cubic ReO₃, under an applied pressure of 15 GPa by optB88-vdW => volume per atom 12.6 Å³/atom [measured: ReO3 (Pm-3m) at ambient pressure: volume 13.02 Å³/atom (diffraction)]
ordered Ga₀.₅Al₀.₅N (space group P4/mmm, no. 123), uniaxially strained by -1% along [001] by PET-OMAD-S (machine-learned potential) => volume per atom 8.8 Å³/atom
ordered Cd₀.₅Zn₀.₅O (space group R3m, no. 160), +0.5% isotropic strain within the (11-20) plane by PBE+D4 => volume per atom 14.4 Å³/atom
ZrTiSn2Se8 (space group P2/m) by DFT-LDA => volume per atom 23.5 Å³/atom
Hf₂SeSH₄ (space group P4/mmm, no. 123) by rev-vdW-DF2 => volume per atom 18.4 Å³/atom
GeSb₂S₄ (space group I-4m2, no. 119) by GGA-PBE => volume per atom 23.4 Å³/atom
ordered W₀.₅Mo₀.₅Se₂ (space group P-3m1, no. 164), +4.5% isotropic strain within the (0001) plane by GFN1-xTB (tight binding) => volume per atom 20.8 Å³/atom
Ga₃P₂N (space group Cc, no. 9) by GGA-PBEsol => volume per atom 16.7 Å³/atom
ordered MnSe₀.₅Te₀.₅ (space group P-6m2, no. 187), +0.5% isotropic strain within the (11-20) plane by DFT-LDA => volume per atom 19.5 Å³/atom
BeZnS₂ (space group R3m, no. 160) by PBE+U => volume per atom 17.4 Å³/atom
TiMoN₂ (space group P-6m2, no. 187), uniaxially strained by +1% along [0001] by GGA-PBE => volume per atom 10.0 Å³/atom
ZnF₂ (space group Fm-3m, no. 225) by revPBE+D3(BJ) => volume per atom 10.9 Å³/atom [measured: ZnF2 (P42/mnm): volume 11.55 Å³/atom (diffraction)]
Mo3VS8 (space group Pmm2), +0.5% biaxial strain in the (010) plane by GFN1-xTB (tight binding) (remark: doubtful: it relaxed to a cell whose proportions differ from the given one's by over 8%) => volume per atom 17.3 Å³/atom
Al2Cu (space group Immm) by GGA-PBE => volume per atom 14.7 Å³/atom [measured: Al2Cu (I4/mcm): volume 14.96 Å³/atom (diffraction)]
L11 CoPt, non-spin-polarized by r²SCAN+rVV10 => volume per atom 12.8 Å³/atom [measured: CoPt (P4/mmm): volume 13.34 Å³/atom (diffraction)]
TiHfCN (space group Cm, no. 8), uniaxially strained by -1.5% along [010] by GGA-PBEsol => volume per atom 10.7 Å³/atom
cubic BaZrO3 (space group Pm-3m) by MACE-MPA-0 (machine-learned potential) => volume per atom 15.4 Å³/atom [measured: volume 14.73 Å³/atom (diffraction)]
zinc blende GaN by PBEsol+D3 => volume per atom 11.7 Å³/atom [measured: GaN (P63mc): volume 11.52 Å³/atom (diffraction)]
TaMoN₂ (space group P-3m1, no. 164) by r2SCAN meta-GGA => volume per atom 10.4 Å³/atom
chalcopyrite AgAlTe₂, +0.8% isotropic strain within the (001) plane by PET-OMat-S (machine-learned potential) => volume per atom 31.6 Å³/atom [measured: unstrained AgAlTe2 (I-42d): volume 29.31 Å³/atom (diffraction)]
Ge₂SiC (space group Cm, no. 8), uniaxially strained by +4.5% along [001] by PET-MAD-S 1.6 (machine-learned potential) => volume per atom 16.4 Å³/atom
CaZnO₂ (space group P3m1, no. 156) by PET-OMat-S (machine-learned potential) => volume per atom 12.0 Å³/atom
ordered TaGa₀.₅Al₀.₅ (space group Pmmm, no. 47) by SevenNet-0 (machine-learned potential) (remark: doubtful: it relaxed to a cell whose proportions differ from the given one's by over 8%) => volume per atom 16.6 Å³/atom
SrSnO₃ (space group Imma, no. 74), uniaxially strained by +2.4% along [100] by PET-OMat-S (machine-learned potential) => volume per atom 14.0 Å³/atom [measured: unstrained SrSnO3 (Pnma): volume 13.07 Å³/atom (diffraction)]
Pt₂AgZn (space group Pmmm, no. 47) by optB88-vdW => volume per atom 15.8 Å³/atom
Li₃RuCo₂O₆ (space group C2/m, no. 12) by PBE+U => volume per atom 9.4 Å³/atom
Hf₅Ga₃ (space group P6₃/mcm, no. 193), +2.4% isotropic strain within the (0001) plane by PET-MAD-S 1.6 (machine-learned potential) => volume per atom 20.1 Å³/atom [measured: unstrained Hf5Ga3 (P63/mcm): volume 19.48 Å³/atom (diffraction)]
Ba₃Al₂Si₂ (space group Immm, no. 71) by vdW-DF-C09 => volume per atom 30.4 Å³/atom [measured: volume 29.86 Å³/atom (diffraction)]
ordered Mg₀.₅Zn₀.₅O (space group P3m1, no. 156), -3% isotropic strain within the (10-10) plane by GGA-PBEsol => volume per atom 9.2 Å³/atom
Pt₂Pd₂GeSi₃ (space group Pm, no. 6), uniaxially strained by -2.4% along [100] by r2SCAN meta-GGA => volume per atom 15.2 Å³/atom
MoPb2 (space group P6222) by PET-MAD-S 1.6 (machine-learned potential) => volume per atom 22.1 Å³/atom
BaMg₂Bi₂ (space group P-3m1, no. 164), uniaxially strained by +2.4% along [0001] by DFT-LDA => volume per atom 32.9 Å³/atom [measured: unstrained BaMg2Bi2 (P-3m1): volume 33.63 Å³/atom (diffraction)]